Compound & Symmetry & System & Functional & Mean atomic volume [Å3/atom] & experiment \\
\hline
Ti2Co3Al & R-3m & - & DFT-HSE06 & 12.4 & - \\
triclinic Cd$_{5}$ZnS$_{4}$Te$_{2}$ & P1 & - & DFT-HSE06 & 27.4 & - \\
hexagonal HfNbS$_{4}$ & P$\bar{6}$m2 & - & rVV10 & 21.3 & - \\
kotulskite (palladium monotelluride) & - & - & r2SCAN-L & 22.1 & volume = 21.17 Å³/atom (diffraction) \\
rhombohedral Sn$_{4}$CdS$_{5}$ & R$\bar{3}$m & - & DFT-HSE06 & 23.7 & - \\
MoRhCu & Imm2 & - & DFT-PBEsol & 13.4 & - \\
chalcopyrite silver indium diselenide & I$\bar{4}$2d & - & DFT (LDA) & 26.7 & volume = 27.27 Å³/atom (diffraction) \\
monoclinic Al$_{2}$Se$_{3}$ (aluminium selenide) & Cc & - & r2SCAN+rVV10 & 24.8 & volume = 24.63 Å³/atom (diffraction) \\
tetragonal SnZrO$_{4}$ & I$\bar{4}$m2 & under biaxial strain of +0.8% in the (001) plane & DFT-r2SCAN & 14.2 & - \\
tetragonal Ga$_{2}$AgSc$_{3}$ & P4/mmm & - & r2SCAN+D3(BJ) & 18.7 & - \\
trigonal Al$_{2}$TiNi & P3m1 & - & rSCAN & 14.4 & - \\
beta-tellurium trioxide & - & - & r2SCAN+D3(BJ) & 11.4 & volume = 11.27 Å³/atom (diffraction) \\
ScAlGe & Cmcm & - & DFT-PBEsol & 17.6 & - \\
trigonal YCdRbCl$_{6}$ & P312 & - & r2SCAN0 & 32.7 & - \\
orthorhombic VTi$_{2}$Si$_{2}$Ge & Cmmm & - & optPBE-vdW & 14.8 & - \\
trigonal Zn$_{2}$Cu$_{2}$MgSr & P$\bar{3}$m1 & - & DFT-PBEsol & 18.9 & - \\
monoclinic AlGaSe$_{3}$ & Cc & - & DFT-r2SCAN & 25.4 & - \\
tetragonal Al$_{4}$Ga$_{2}$NiY & P4/mmm & - & DFT-PBEsol & 17.0 & - \\
tetragonal ZnRu$_{2}$V & P4/mmm & at 4 GPa & PET-OMAD-S (machine-learned potential) & 12.8 & - \\
rhombohedral CdCN$_{2}$ (cadmium cyanamide) & R$\bar{3}$m & - & AM05 & 13.2 & volume = 13.10 Å³/atom (diffraction) \\
monoclinic copper germanium sulfide & - & under biaxial strain of +1.5% in the (010) plane & DFT-HSE06 & 19.0 & - \\
tetragonal TiCu$_{4}$Te$_{4}$ & I$\bar{4}$2m & - & DFT-r2SCAN & 23.8 & - \\
hexagonal Al$_{3}$PdSr$_{3}$Ge$_{2}$ & P$\bar{6}$2m & - & MACE-MPA-0 (machine-learned potential) & 23.6 & - \\
hexagonal RuNb$_{2}$N & P$\bar{6}$m2 & - & DFT (LDA) & 13.0 & - \\
orthorhombic SrSc$_{2}$O$_{4}$ (strontium scandate) & Pnma & - & DFT-r2SCAN & 12.5 & - \\
Ga2NAs & P3m1 & -0.5% biaxial strain in the (0001) plane & DFT-HSE06 & 16.6 & - \\
MgRh6Si4 & P-6m2 & - & DFT-HSE06 & 13.8 & - \\
full-Heusler SnPd$_{2}$Sc & - & - & DFT-r2SCAN & 17.5 & volume = 17.19 Å³/atom (diffraction) \\
Ba2H3Cl & P-3m1 & - & LAK & 21.1 & - \\
orthorhombic BiCoTe & Pmn2$_{1}$ & - & DFT (LDA) & 21.5 & - \\
tetragonal Ru$_{3}$WTi$_{4}$ & P4/mmm & - & r2SCAN+rVV10 & 14.7 & - \\
monoclinic Ag$_{2}$MgSiSe$_{2}$S$_{2}$ & Pc & - & AM05 & 23.4 & - \\